First-principles data

Compound	Symmetry	System	experiment	Functional	Volume [Å³ per atom]
Cu4AlVO8	P2/m	-	-	SevenNet-l3i5 (machine-learned potential)	10.4
Ag1 Fe1 O2	Cmcm	+1% uniaxial strain parallel to [100]	unstrained Ag1 Fe1 O2 (R-3m): volume 12.39 Å³/atom (diffraction)	DFT (PBE)	12.7
HfWO5	C2	+1.2% biaxial strain in the (100) plane	-	DFT (PBEsol)	12.4
Ge11Sn	Cm	-	-	DFT (PBE)	25.0
SrSnPb2	P4/mmm	at 1.5 GPa	-	PBE+D3(BJ)	29.5
PdNi	P-6m2	-	-	DFT (PBEsol)	12.8
gray tin (Sn)	-	at 3 GPa	Sn (Fd-3m) at ambient pressure: volume 34.19 Å³/atom (diffraction)	WC	32.7
As3 Ga1 In2	I-4m2	-	-	DFT-LDA	25.5
ordered PdGe0.5Si0.5	Pmn21	-	-	DFT-LDA	14.9
cubic GaN	-	-	GaN (P63mc): volume 11.52 Å³/atom (diffraction)	revPBE	12.3
Fe1 Mn1 Ni1	Imm2	ε_biax = +1.2% in the (001) plane	-	MACE-MPA-0 (machine-learned potential)	11.5
Au1 Cu1 Hf2 Si4	P-4m2	-	-	PET-MAD-S 1.6 (machine-learned potential)	15.9
Ga2 Ge1 Sn1 Ti2	P4mm	ε_biax = -3.6% in the (001) plane	-	DFT (PBEsol)	16.6
Na1 P1 Se1 Te1	P3m1	-	-	MACE-MPA-0 (machine-learned potential)	31.4
ordered W0.25Mo0.75S2	P-6m2	-1.5% uniaxial strain parallel to [11-20]	-	PBE+D3(BJ)	17.1
ordered GaP0.2Sb0.8	R3m	-	-	DFT (PBE)	28.1